Computed values

Task: estimate the DFT-HSE06 result for Sn₂Rb₂O₃ in I2₁3.
Answer: theoretical E_gap 2.0 eV

Task: estimate the BEEF-vdW against the same mixture relaxed again result for ZnMn₄C₂ in Pnma (compare: mixture).
Answer: BEEF-vdW energy relative to the mixture of competing phases 30 meV atom⁻¹

Task: estimate the r2SCAN+rVV10 result for In₅Zn₂Rh₅ in Pmn2₁.
Answer: total magnetic moment per atom 0.0 μB per atom

Task: estimate the DFT-HSE06 result for 4H-gallium arsenide in P6₃mc.
Answer: theoretical E_gap 1.4 eV
Experimentally, GaAs (F-43m) has a band gap of 1.4 eV (300 K).

Task: estimate the MS2 result for interstitial O in Cs18Ti4O17 in P-1.
Answer: Δμ_tot of the cell upon incorporation of a single O atom 0.00 μB

Q: What does r2SCAN+rVV10 give for RuHfTe in F-43m?
A: The bulk modulus B is 162 GPa.

Task: estimate the the study of adsorption in HSE06 (starting from r2SCAN's structures) result for the (10-14) surface of MgHfO3 in R-3 (slab: large).
Answer: E_ads of OH (HSE06) 1.66 eV

Task: estimate the DFT-r2SCAN result for the (110) surface of PtGeO4 in Cmmm.
Answer: surface formation energy 1.7 J m⁻²

Q: What does DFT-r2SCAN give for B2 nickel beryllide?
A: The density is 6.48 g/cc, the decomposition energy (negative if stable) is -81 meV atom⁻¹, the cohesive energy is 4.69 eV per atom and the N(EF) is 0.45 per eV per atom.
Experiment gives it a density of 6.25 g/cm³ (B2).

Q: What does the study of adsorption in HSE06+D4 (starting from r2SCAN's structures) give for alpha-samarium(III) sulfide(1 0 0) surface?
A: The HSE06-D4 adsorption energy of CO is -0.52 eV.

Task: estimate the r2SCAN+rVV10 result for PbSrS₂ in R-3m.
Answer: shear elastic modulus 33 GPa and modulus of elasticity in tension 83 GPa

Q: What does DFT-r2SCAN give for Zr₃Sr₅F₂₂ in P2₁2₁2?
A: The ΔHf is -4.2 eV per atom.

Q: What does DFT-r2SCAN give for beta-barium orthotitanate?
A: The shear elastic modulus is 32 GPa and the modulus of elasticity in tension is 82 GPa.

Task: estimate the HSE06, as a correction to r2SCAN+rVV10 result for SrH₂S₄(1 0 0) surface in P2₁.
Answer: ionization energy of the lowest-energy surface (HSE06) 5.47 eV and EA (HSE06) 2.70 eV

Task: estimate the DFT-PBEsol result for Sc3Ti3C5 in Cm.
Answer: density 4.16 g/cc, decomposition energy (negative if stable) 62 meV atom⁻¹ and N(EF) 0.32 per eV per atom

Task: estimate the DFT-r2SCAN result for Sr₄CuAs₃O₁₂ in I-42d.
Answer: shear elastic modulus 37 GPa and modulus of elasticity in tension 93 GPa

Task: estimate the DFT-r2SCAN result for ZnCuY in Pnma.
Answer: bulk modulus B 81 GPa

Q: What does DFT-r2SCAN give for CoOs2Au2Al4 in I4/mmm?
A: The density is 12.38 g/cc, the decomposition energy (negative if stable) is 1 meV atom⁻¹, the cohesive energy is 5.12 eV per atom and the N(EF) is 0.28 per eV per atom.

Q: What does DFT-r2SCAN give for PdSiO₃ in R-3?
A: The total magnetic moment per atom is 0.0 μB per atom.

Q: What does HSE06+D3 give for SnNaN in R3m?
A: The volume is 17 Å³ per atom.
Measurements on SnNaN (P63mc) find a volume of 17.44 Å³/atom (220 K, diffraction).

Task: estimate the DD-RSH-CAM result for Mg₃K₄Rb₂Si₃Te₆Se₆ in Cmm2.
Answer: theoretical Eg (DD-RSH-CAM) 3.16 eV

Q: What does DFT-HSE06 give for SiBAsO₆ in P2₁2₁2₁?
A: The theoretical Eg^dir is 6.79 eV.

Q: What does r2SCAN+rVV10, with faces that a learned potential relaxed and DFT didn't give for V2Al3C in P63/mmc (face: (0 0 1))?
A: The E_f (5 nm NP, from slabs relaxed by MLIP, not DFT) is -0.173 eV per atom.

Task: estimate the DFT-r2SCAN result for Y₂O₂(CN₂) (yttrium oxycyanamide) in P-3m1.
Answer: total magnetic moment per atom 0.0 μB per atom

Task: estimate the DD-r2SCANH with spin-orbit coupling result for Cs4TeO5 in I4.
Answer: minimum direct energy gap less the fundamental gap with the dielectric-dependent hybrid DD-r²SCANH 0.00 eV

Q: What does DFT-r2SCAN give for Ta₇N₉(11-21) surface in P321?
A: The surface formation energy is 2.1 J m⁻².

Q: What does DFT-r2SCAN give for YIr3B in Pm-3m?
A: The ΔHf is -0.7 eV per atom.

Q: What does DD-r2SCANH with spin-orbit coupling give for BaCuScS3 in Cmcm?
A: The theoretical E_gap is 2.0 eV.
Experimentally, it has a band gap of 2.06 eV (powder, diffuse reflection spectroscopy).

Task: estimate the DFT-r2SCAN result for Al₁₃Ti₇(0 0 1) surface in Pmmm.
Answer: surface formation energy 1.6 J m⁻²

Q: What does DFT-r2SCAN give for La₂O₄ in P-1?
A: The shear elastic modulus is 29 GPa and the modulus of elasticity in tension is 79 GPa.

Task: estimate the r2SCAN+U result for BiLaO₃ in C2/m.
Answer: density 7.17 g/cc and decomposition energy (negative if stable) 19 meV atom⁻¹

Task: estimate the DFT-r2SCAN result for Nb₈Ag₇O₂₄ in R3 (remark: the magnetic order is undecided).
Answer: total magnetic moment per atom 0.0 μB per atom